Calculated properties

formula	symmetry	system	experimental value	theory	remark	result
Ti2CrFe	P4/mmm	on the lattice of V2CrFe	-	PBEsol	-	density of electronic states g(E) within roughly 0.2 eV on either side of the Fermi level 0.834 states/eV per atom; avg. Fermi velocity vF 4.287 10⁵ m/s
rhombohedral Sb2Se3	R-3m	-	Sb2Se3 (Pnma): volume = 26.92 Å³/atom (diffraction)	revPBE+D3	-	average volume per atom 28 Å3/atom
InScN2	P3m1	-	-	PBEsol	-	crystal density 5.274 g/cm³; mean nearest-neighbour distance 2.110 Å; cell length a 3.535 Å; cell parameter along the c axis 5.463 Å; mean distance d_avg of the 4 nearest atoms from the Sc site 2.103 Å
lead fluoride	Fm-3m	-	formation enthalpy = -675.99 kJ/mol (beta, 298.15 K)	PET-MAD-S 1.6 (machine-learned potential)	-	formation enthalpy -2.6 eV/atom
TlLiTi4O8	F-43m	-	-	PBE	-	average volume per atom 12 Å3/atom
TaNb2N3	P-6m2	biaxial ε∥ = +3%, (0001) plane	-	PBEsol	-	calculated bandgap 0.0 eV
antifluorite copper(I) telluride	-	-	-	PBE	-	average volume per atom 20 Å3/atom
WReSSe3	P3m1	at 1 GPa	-	PBE+D3(BJ)	-	density of electronic states g(E) within roughly 0.2 eV on either side of the Fermi level 0.577 states/eV per atom; maximum site-projected spin moment 0.000 μ_B
aluminum phosphate	I-4	biaxial ε∥ = -1.5%, (001) plane	-	r2SCAN	without LO-TO splitting	ω_max(Γ) 1109 1/cm
alpha-zirconium	-	+1.12% shear, axes [0001] and [1-100]	-	CHGNet 0.3.0 (machine-learned potential)	without LO-TO splitting	ω_max(Γ) 117 1/cm
NiSnI6	R3	-	-	LDA	-	elastic constant C33 33.56 GPa; elastic constant C44 10.07 GPa; Hill-averaged Poisson ratio 0.273
HfZr2Nb2N5	R3m	at 12 GPa	-	PBE	-	density of electronic states g(E) within roughly 0.2 eV on either side of the Fermi level 0.345 states/eV per atom